DFT results

When ordered AlSe0.5S0.5 [P2/m] is calculated with LDA, the m_e* is 0.88 m0.

When Sn4PbS2Se3 [Imm2] is calculated with r2SCAN, the enthalpy of formation is -0.46 eV/atom.

When Ti2MoIr [Fm-3m] is calculated with BEEF-vdW, the average volume per atom is 15.3 Å³/atom.

When β-Co2As2O7 (under 5 GPa pressure) is calculated with PBEsol, the frequency of the lowest Γ-point optical mode (negative values denote imaginary frequencies) is -96.23 cm^-1.

When HgTe [F-43m] (+1% axial strain in the [111] direction) is calculated with SG4, the ΔE vs. the undeformed cell is 0.540 meV per atom and the σ (uniaxial, tension positive) is 0.521 GPa.

We ran HSE06 on Rh [R-3m] and found that its average volume per atom is 13.5 Å³/atom. In experiments on Rh (Fm-3m), the volume is 13.75 Å³/atom (diffraction).

We ran rigid-ion Morse (force field) on Zr3SnO8 [P-43m] (remark: without LO-TO splitting) and found that its ω_max(Γ) is 895 cm^-1.

When HfZr2SSe5 [Cm] is calculated with MS1 (remark: doubtful: it includes the strain energy of another functional's geometry), the enthalpy of formation is -1.44 eV/atom.

When Na3NbS2Se2 [Fmm2] is calculated with LDA, the direction-averaged hole mass m_h (harmonic mean) is 0.669 m0.

When Ti2WCu [P4/mmm] is calculated with LDA, the enthalpy of formation is -0.10 eV/atom.

When Sn2HfTe6 [C2/m] is calculated with r2SCAN+rVV10, the bulk modulus B is 26 GPa.

When CsH2I [Pmmn] is calculated with WC, the enthalpy of formation is -0.83 eV/atom.

We ran HSE06 on SrRu2S4O2 [C2] (ε_biax = +1% in the (001) plane) and found that its DOS within ~0.2 eV of E_F is 0.157 states/eV per atom.

We ran PBEsol on ordered RuGe0.25Si0.75 [R3] (under 8 GPa pressure) and found that its frequency of the lowest Γ-point optical mode (negative values denote imaginary frequencies) is 155.9 cm^-1, its direction-averaged lattice contribution to the thermal conductivity at 300 K is 13.02 W/m-K, its κ_L perpendicular to c at 300 K is 12.64 W/m-K, its lattice thermal conductivity κ_L along c at 300 K is 13.78 W/m-K and its direction-averaged lattice contribution to the thermal conductivity at 300 K with every element isotopically pure is 13.44 W/m-K.

When ZnGaAlS2O2 [C2] (ε_biax = +1% in the (001) plane) is calculated with r2SCAN, the average volume per atom is 16.6 Å³/atom.

We ran vdW-DF-cx on CaCdZn2S4 [Amm2] and found that its calculated direct band gap is 1.626 eV.

When Sn3Ge3S2Te4 [Cm] is calculated with AM05 (remark: doubtful: the gap is so narrow that the bands may be inverted), the direction-averaged hole mass m_h (harmonic mean) is 0.141 m0.

We ran MACE-MPA-0 (machine-learned potential) on SrLaZn2Si2 [P-3m1] (remark: without LO-TO splitting) and found that its ω_max(Γ) is 266 cm^-1.

We ran r2SCAN on SrNiF6 [R-3m] (ε_biax = -4.5% in the (11-20) plane) and found that its static relative permittivity is 8.9.

When AlMoSiN [P63mc] is calculated with PBEsol, the bulk modulus B is 192 GPa.

We ran r2SCAN on NaTaSe2 [P-6m2] and found that its calculated bandgap energy is 0.56 eV.

We ran HSE06 on CaYCu2Ge2 [P-3m1] and found that its frequency of the lowest Γ-point optical mode (negative values denote imaginary frequencies) is 47.85 cm^-1.

We ran rVV10 on SnZr3SSe7 [P3m1] and found that its enthalpy of formation is -1.11 eV/atom.

When Ti2TaNbGe4As4 [I4mm] is calculated with LDA, the enthalpy of formation is -0.58 eV/atom.

When CaGeI4 [C2/m] is calculated with rVV10, the G_Hill is 9.06 GPa, the modulus of elasticity (Hill average) is 23.26 GPa and the ν_VRH is 0.284.

We ran r2SCAN+D3(BJ) on NaAlBiH [P63mc] and found that its direction-averaged hole mass m_h (harmonic mean) is 0.185 m0.

We ran SevenNet-0 (machine-learned potential) on half-Heusler LiInGe and found that its average volume per atom is 21.7 Å³/atom.

We ran LAK on YPdCdGe2 [F222] and found that its DOS within ~0.4 eV of E_F is 0.220 states/eV per atom.

When rhombohedral GeTe (-2.4% equibiaxial strain in (10-10), other strain components zero) is calculated with r2SCAN0, the calculated direct band gap is 1.435 eV.

We ran PBEsol on Cu2GeO2 [C2/c] and found that its m_e* is 0.47 m0.

When SrAuLiSi2 [I-4m2] is calculated with r2SCAN, the enthalpy of formation is -0.53 eV/atom.

When Sn2ZrSe6 [R-3] (-3.6% equibiaxial strain in (0001), other strain components zero) is calculated with r2SCAN+D3(BJ), the frequency of the lowest Γ-point optical mode (negative values denote imaginary frequencies) is 15.96 cm^-1.